First-principles data

With LDA, we obtain for ZrSnSe4 (space group P-3m1) a cell volume per atom of 23.9 Å³ per atom. Calculations on MgZnO2 (space group P4/mmm) (-4.5% uniaxial strain along [100]) with PBEsol yield a cell volume per atom of 9.4 Å³ per atom. Calculations on tetragonal CrGa2Sc (space group P4/mmm, tetragonal) with PBEsol (remark: not the ground state) yield a cell volume per atom of 15.7 Å³ per atom. Calculations on BaSrTi2O6 (space group Fm-3m) with r2SCAN+rVV10 yield a cell volume per atom of 12.3 Å³ per atom. Calculations on orthorhombic AuSbSn8 (space group C222, orthorhombic) with MACE-MPA-0 (machine-learned potential) yield a cell volume per atom of 27.9 Å³ per atom. Experimentally, InN (P63mc) has a volume of 15.39 Å³/atom (diffraction). With LAK, we obtain for InN a cell volume per atom of 16.2 Å³ per atom. With MACE-MPA-0 (machine-learned potential), we obtain for hexagonal CaMg4Ta (space group P-6m2, hexagonal) a cell volume per atom of 24.0 Å³ per atom. With PET-OMAD-S+D3(BJ) (machine-learned potential), we obtain for orthorhombic AsMg3P (space group Cmme, orthorhombic) a cell volume per atom of 21.5 Å³ per atom.